DFT results

Q: What does GGA-PBE give for tetragonal Ge2Si (space group I-4m2, No. 119)?
A: The a-axis lattice constant is 4.005 Å and the c lattice constant is 16.96 Å.

Q: What does GGA-PBEsol give for hexagonal InVC2 (space group P6_3mc, No. 186)?
A: The a-axis lattice constant is 3.413 Å, the c lattice constant is 10.78 Å, the D_calc is 5.794 g/cm^3, the average nearest-neighbour interatomic distance is 1.943 Å and the shortest interatomic contact is 1.794 Å.

Task: estimate the GGA-PBEsol result for germanium substituting for indium (site 1 of 3) in trigonal ScInN2 (space group P3m1, No. 156) (1-in-9 replacement).
Answer: a-axis lattice constant 3.225 Å, c lattice constant 15.63 Å, average bond length at the dopant site (6 nearest neighbors) 2.142 Å and ΔV/V (per-atom volumes) -1.274 %

Task: estimate the GGA-PBE result for S substituting for C in Nb2C (space group P-3m1) (25% S).
Answer: a-axis lattice constant 3.220 Å, c lattice constant 4.974 Å, average bond length at the dopant site (6 nearest neighbors) 2.338 Å and ΔV/V (per-atom volumes) 5.554 %

Q: What does GGA-PBEsol give for orthorhombic CdHgSSe (space group Pmm2, No. 25)?
A: The a-axis lattice constant is 4.218 Å, the unit cell dimension b is 4.233 Å and the c lattice constant is 5.987 Å.

Task: estimate the GGA-PBE result for zinc substituting for cobalt (next to 6 Co, 1 Ge and 6 Si) in rhombohedral Co4GeSi3 (space group R3, No. 146) (1-in-16 replacement).
Answer: a-axis lattice constant 6.363 Å, c lattice constant 7.892 Å, average bond length at the dopant site (13 nearest neighbors) 2.626 Å and ΔV/V (per-atom volumes) 1.807 %

Q: What does GGA-PBE give for orthorhombic PtSn4 (space group Ccce, No. 68)?
A: The a-axis lattice constant is 6.538 Å, the unit cell dimension b is 11.59 Å, the c lattice constant is 6.532 Å, the D_calc is 8.994 g/cm^3, the average nearest-neighbour interatomic distance is 2.832 Å and the shortest interatomic contact is 2.832 Å.
In the lab, it shows a = 6.418, b = 11.366, c = 6.384 Å (orthorhombic PtSn4, Ccce setting, diffraction refinement, on the paper's own axes).

Task: estimate the GGA-PBEsol result for monoclinic InAl4Sb5 (space group Cm, No. 8).
Answer: a-axis lattice constant 7.640 Å, unit cell dimension b 4.411 Å and c lattice constant 18.19 Å

Q: What does GGA-PBEsol give for trigonal Y3Al2InN6 (space group P31m, No. 157)?
A: The a-axis lattice constant is 6.137 Å and the c lattice constant is 5.439 Å.

Task: estimate the GGA-PBEsol result for orthorhombic HfPdSi (space group Pnma, No. 62).
Answer: a-axis lattice constant 6.519 Å, unit cell dimension b 3.853 Å and c lattice constant 7.517 Å
Experiment gives it a = 6.57, b = 3.874, c = 7.565 Å (diffraction, on the paper's own axes).

Q: What does r²SCAN give for tetragonal CuZr2?
A: The a-axis lattice constant is 3.216 Å, the c lattice constant is 11.20 Å, the D_calc is 7.050 g/cm^3, the average nearest-neighbour interatomic distance is 2.853 Å and the shortest interatomic contact is 2.853 Å.
In the lab, it shows a = 3.227, c = 11.206 Å (C11b).

Q: What does GGA-PBEsol give for hexagonal LaPd5 (space group P6/mmm, No. 191)?
A: The a-axis lattice constant is 5.299 Å and the c lattice constant is 4.425 Å.
When it is measured, a = 5.3, c = 4.431 Å (diffraction).

Task: estimate the GGA-PBE result for monoclinic In2S2Se (space group C2, No. 5).
Answer: a-axis lattice constant 11.70 Å, unit cell dimension b 6.784 Å, c lattice constant 7.164 Å and cell angle beta (conventional cell) 122.2 deg

Q: What does r²SCAN give for germanium substituting for antimony in rhombohedral InAlPSb (space group R3m, No. 160) (1-in-7 replacement)?
A: The a-axis lattice constant is 4.231 Å, the c lattice constant is 20.90 Å, the average bond length at the dopant site (4 nearest neighbors) is 2.503 Å and the ΔV/V (per-atom volumes) is -1.675 %.

Q: What does r²SCAN give for orthorhombic CdGeAs2 (cadmium germanium diarsenide) (space group Aem2, No. 39)?
A: The a-axis lattice constant is 8.429 Å, the unit cell dimension b is 8.383 Å and the c lattice constant is 11.56 Å.

Q: What does GGA-PBEsol give for carbon substituting for nitrogen (next to 1 Ge and 2 Si) in tetragonal GeSi5N8 (space group I-4, No. 82) (with 12.5% carbon)?
A: The a-axis lattice constant is 6.551 Å, the c lattice constant is 6.593 Å, the average bond length at the dopant site (3 nearest neighbors) is 1.832 Å and the ΔV/V (per-atom volumes) is 2.196 %.

Q: What does GGA-PBE give for hexagonal Mg3SeTe2 (space group P6_3mc, No. 186)?
A: The a-axis lattice constant is 4.488 Å, the c lattice constant is 21.87 Å, the D_calc is 3.543 g/cm^3, the average nearest-neighbour interatomic distance is 2.701 Å and the shortest interatomic contact is 2.592 Å.

Task: estimate the r²SCAN result for α-magnesium dihydride.
Answer: a-axis lattice constant 4.485 Å and c lattice constant 2.997 Å
Measurements on MgH2 (P42/mnm) find a = 4.501, c = 3.01 Å (α, rutile).

Q: What does r²SCAN give for hexagonal Rb3As (trirubidium arsenide) (space group P6_3/mmc, No. 194)?
A: The a-axis lattice constant is 6.083 Å and the c lattice constant is 10.74 Å.
Experiment gives it a = 6.052, c = 10.73 Å (Na3As type).

Q: What does GGA-PBE give for ScGa2AlO6 (space group R3)?
A: The a-axis lattice constant is 5.093 Å and the c lattice constant is 13.58 Å.

Task: estimate the GGA-PBEsol result for rhombohedral Na2HCl (space group R-3m, No. 166).
Answer: a-axis lattice constant 3.712 Å, c lattice constant 18.25 Å, D_calc 1.885 g/cm^3, average nearest-neighbour interatomic distance 2.581 Å and shortest interatomic contact 2.530 Å

Q: What does GGA-PBEsol give for gallium substituting for magnesium (site 1 of 2) in rhombohedral Mg2SnGeO6 (space group R3, No. 146) (1-in-8 replacement)?
A: The a-axis lattice constant is 5.141 Å, the c lattice constant is 13.77 Å, the average bond length at the dopant site (6 nearest neighbors) is 2.017 Å and the ΔV/V (per-atom volumes) is 1.335 %.

Q: What does r²SCAN give for double perovskite Cs2AgInF6?
A: The a-axis lattice constant is 9.057 Å.

Q: What does GGA-PBE give for a nanosheet of PbSi3C3Sn?
A: The a-axis lattice constant is 3.151 Å and the vertical distance between the top and bottom atoms is 10.70 Å.

Q: What does GGA-PBEsol give for hexagonal TiAl (titanium monoaluminide) (space group P-6m2, No. 187)?
A: The a-axis lattice constant is 2.846 Å and the c lattice constant is 4.617 Å.

Q: What does GGA-PBE give for trigonal MgCdZn2O4 (space group P3m1, No. 156)?
A: The a-axis lattice constant is 3.356 Å, the c lattice constant is 11.00 Å, the D_calc is 5.129 g/cm^3, the average nearest-neighbour interatomic distance is 2.015 Å and the shortest interatomic contact is 1.981 Å.

Q: What does r²SCAN give for Pb substituting for Ag (10-fold site) in Ag2Se (space group P212121) (1 in 16)?
A: The a-axis lattice constant is 4.447 Å, the unit cell dimension b is 7.145 Å, the c lattice constant is 7.931 Å, the average bond length at the dopant site (10 nearest neighbors) is 3.217 Å and the ΔV/V (per-atom volumes) is 4.086 %.

Task: estimate the GGA-PBEsol result for rutile MgF2 (space group P42/mnm).
Answer: a-axis lattice constant 4.625 Å, c lattice constant 3.055 Å, D_calc 3.166 g/cm^3, average nearest-neighbour interatomic distance 1.984 Å and shortest interatomic contact 1.984 Å
Experiment gives it a = 4.63, c = 3.05 Å (tetragonal, 298 K) and a density of 3.127 g/cm³ (298 K).

Task: estimate the GGA-PBE result for magnesium substituting for lithium in orthorhombic LiC (space group Immm, No. 71) (biaxial ε∥ = -1% on (001), doping level 1/32).
Answer: a-axis lattice constant 3.592 Å, unit cell dimension b 4.782 Å, c lattice constant 5.417 Å, average bond length at the dopant site (7 nearest neighbors) 2.344 Å and ΔV/V (per-atom volumes) 0.551 %

Q: What does GGA-PBEsol give for gallium substituting for titanium (site 1 of 2) in rhombohedral MnNiTi2O6 (space group R3, No. 146) (1-in-8 replacement) (remark: not the ground state)?
A: The a-axis lattice constant is 5.028 Å, the c lattice constant is 13.81 Å, the average bond length at the dopant site (6 nearest neighbors) is 2.029 Å and the ΔV/V (per-atom volumes) is -0.774 %.

Q: What does GGA-PBEsol give for tellurium substituting for antimony in triclinic In4P2AsSb (space group P1, No. 1) (1-in-4 replacement)?
A: The a-axis lattice constant is 4.330 Å, the unit cell dimension b is 7.453 Å, the c lattice constant is 7.478 Å, the average bond length at the dopant site (4 nearest neighbors) is 2.879 Å and the ΔV/V (per-atom volumes) is 0.907 %.

Task: estimate the GGA-PBEsol result for cubic MgCdIn4O8 (space group F-43m, No. 216).
Answer: a-axis lattice constant 9.089 Å